Computed values

PET-MAD-S 1.6 (machine-learned potential) predicts that Sc2YN3 [P4/mmm, no. 123] has a volume of 12.5 Å³ per atom. DFT (PBEsol) gives TaTiO4 [P-4m2, no. 115] a volume of 10.0 Å³ per atom. PBE+D3 gives Ga2InLuO6 [P-3m1, no. 164] (-3% (0001) biaxial strain) a volume of 11.7 Å³ per atom. DFT-LDA predicts that Cu2Ca3O4Cl2 [I4/mmm, no. 139] (+1% (001) biaxial strain) has a volume of 13.5 Å³ per atom. PET-OMAD-S (machine-learned potential) predicts that Pt2BaS3 [P41212, no. 92] (-0.8% (001) biaxial strain) has a volume of 23.1 Å³ per atom. In experiments on unstrained Pt2BaS3 (P41212), the volume is 23.55 Å³/atom (diffraction). rev-vdW-DF2 gives TaVHf2Si4 [Pmmm, no. 47] a volume of 16.0 Å³ per atom. SevenNet-0 (machine-learned potential) gives Hf3Ni2Si3 [Cmcm] a volume of 15.3 Å³ per atom. Measurements on Hf3Ni2Si3 (Cmcm) find a volume of 15.35 Å³/atom (diffraction). WC gives rock-salt TiN [Fm-3m, no. 225] a volume of 9.4 Å³ per atom. Experimentally, it has a volume of 9.49 Å³/atom (diffraction). PET-OMat-S (machine-learned potential) predicts that AlScIn4N6 [P3m1, no. 156] (P = 15 GPa) has a volume of 13.6 Å³ per atom. MACE-MPA-0 (machine-learned potential) predicts that TiZrO4 [P2/c, no. 13] (-1% (010) biaxial strain) has a volume of 13.3 Å³ per atom. PBE+U gives Ni3Ca2Sr2F14 [P-62m, no. 189] a volume of 13.2 Å³ per atom. PBE+SOC predicts that rock-salt YAs has a volume of 24.7 Å³ per atom. Experiment gives YAs (Fm-3m) a volume of 24.21 Å³/atom (diffraction).